First-principles data

formula & space group & system & functional & remark & result & measured \\
\hline
MgSn$_{5}$O$_{6}$ & No. 99 & - & MACE-MPA-0+D3(BJ) (machine-learned potential) & - & elastic modulus C$_{44}$ 10.86 GPa; ν$_{H}$ 0.332 & - \\
K3MnAs2 & Ibam & - & PBE & - & total magnetic moment per atom 0.67 Bohr magnetons per atom & - \\
TlNaLi$_{2}$Cl$_{6}$ & No. 25 & at a pressure of 4.5 GPa & PBEsol & - & V/N 19.9 Å3/atom & - \\
Hf$_{6}$AlSiC$_{4}$ & No. 187 & - & MACE-MPA-0 (machine-learned potential) & - & elastic modulus C$_{44}$ 124.3 GPa & - \\
Nb$_{4}$As$_{3}$P & No. 5 & (010) in-plane biaxial strain of +1.6%, no out-of-plane cell relaxation & r²SCAN & - & ΔE vs. the undeformed cell 11.28 meV/atom; average in-plane stress (tensile positive) 6.652 GPa & - \\
beta-InSe & No. 194 & - & LDA & - & calculated minimum direct band gap 0.172 eV & band gap 1.34 eV (as the energy of the lowest free exciton, at 17 K, by optical absorption, on a single crystal) \\
Ti$_{3}$W$_{2}$Al$_{11}$ & No. 99 & - & PBEsol & - & density 5.520 g/cm^3; average nearest-neighbor distance ⟨d$_{NN}$⟩ 2.717 Å; a-axis lattice constant 3.842 Å; cell parameter along the c axis 16.47 Å; avg. NN distance at the W site (12 neighbors) 2.785 Å & - \\
Ga$_{4}$AlAs$_{5}$ & No. 160 & - & r²SCAN+rVV10 & - & directionally averaged hole effective mass (harmonic mean) 0.115 mₑ & - \\
NbW$_{3}$Se$_{8}$ & No. 25 & -2% isotropic strain within the (010) plane & LDA & - & ΔE vs. the undeformed cell 12.55 meV/atom; average in-plane stress (tensile positive) -5.247 GPa & - \\
wurtzite AlP & P63mc & -3.6% biaxial strain in the (11-20) plane & r²SCAN & - & lowest zone-center optical phonon frequency (negative if imaginary) 101.7 cm-1 & - \\
ErV$_{2}$CoH$_{6}$ & No. 38 & - & PET-OMat-S (machine-learned potential) & not the ground state & formation energy per atom -0.16 eV/atom & - \\
YBa$_{2}$Cu$_{3}$O$_{7}$ & No. 47 & - & PBE & doubtful: it includes the strain energy of another functional's geometry & formation energy per atom -1.80 eV/atom & formation enthalpy -2660 kJ/mol (solution calorimetry) \\